Experiment gives CdS (P63mc) a bulk modulus of 59 GPa (hexagonal, polycrystal, 293 K). At the Stillinger-Weber (force field) level, wurtzite CdS (P6<sub>3</sub>mc, hexagonal) shows a K<sub>0</sub> of 61 GPa.
According to r²SCAN, Sn<sub>2</sub>Ti<sub>4</sub>CP (P-6m2, hexagonal) ((2,2) superlattice) has a mass density of 5.986 g/cc, a mean NN distance of 2.442 Å, a length of lattice vector a of 3.280 Å, a lattice parameter c of 28.09 Å, a mean nearest-neighbour (NN) distance of phosphorus for a coordination number of 6 of 2.376 Å and a mean nearest-neighbour (NN) distance of carbon for a coordination number of 6 of 2.182 Å.
At the PBEsol level, Pt<sub>4</sub>Ce (I4/mmm, tetragonal) shows a 589 nm reflectivity of 62.17 %, a n(589 nm) of 4.035, an imaginary refractive index (589 nm) of 4.161, a n(193 nm) of 1.221 and an imaginary refractive index (193 nm) of 1.985.
In experiments on AgEuAs (P63/mmc), the volume is 23.86 Å³/atom (diffraction). At the PBEsol level, AgEuAs (P6<sub>3</sub>/mmc, hexagonal) shows a mean atomic volume of 22 Å3/atom.
In experiments on ZrCaO3 (Pnma), the formation enthalpy is -1776 kJ/mol, or -3.682 eV/atom (powder, 298.15 K, hydrofluoric acid solution calorimetry). According to MACE-MPA-0 (machine-learned potential), cubic ZrCaO<sub>3</sub> (Pm-3m, cubic) has a ΔH<sub>f</sub> of -3.2 eV atom⁻¹.
As measured, AuCeGe (P63mc) has an ordered moment of 1.05 μB (for Ce, 1.5 K, neutron powder diffraction). According to MVS, AuCeGe (P6<sub>3</sub>mc, hexagonal) (remark: doubtful: the cells may be in different spin or electronic states, so their differences needn't come from the stated change) has a largest local spin magnetic moment μ<sub>spin</sub> of 1.065 Bohr magnetons.
At the PBEsol level, ZrSrN<sub>2</sub> (R-3m, rhombohedral) shows a ΔH<sub>f</sub> of -1.5 eV atom⁻¹.
In experiments on GaCo2Fe (Fm-3m), the saturation moment per atom is 1.3 μB (low temperature compared to Tc, SQUID magnetometry). At the r²SCAN level, L21 GaCo<sub>2</sub>Fe shows a magnetic moment per atom of 1.3 μB/atom.
At the HSE06 level, BaSrO4 (P-1) (2 + 2 superlattice) shows a mean nearest-neighbour (NN) distance of barium for a coordination number of 8 of 2.734 Å.
Experiment gives CoCuO2 (R-3m) a = 2.85 Å (CsCl2I type). According to r²SCAN, delafossite CoCuO<sub>2</sub> (R-3m, rhombohedral) has a mass density of 6.530 g/cc, a mean NN distance of 1.860 Å, a length of lattice vector a of 2.835 Å, a lattice parameter c of 16.93 Å and a mean nearest-neighbour (NN) distance of copper for a coordination number of 2 of 1.845 Å.
At the MS-PBEl level, Pd<sub>2</sub>FeMg (Pmmm, orthorhombic) (remark: not the ground state) shows a magnetic moment per atom of 0.9 μB/atom.
At the r²SCAN level, AgCuCe<sub>2</sub>O<sub>2</sub>S<sub>2</sub> (P2<sub>1</sub>/m, monoclinic) ((2,2) superlattice) shows a magnetic moment per atom of 0.2 μB/atom.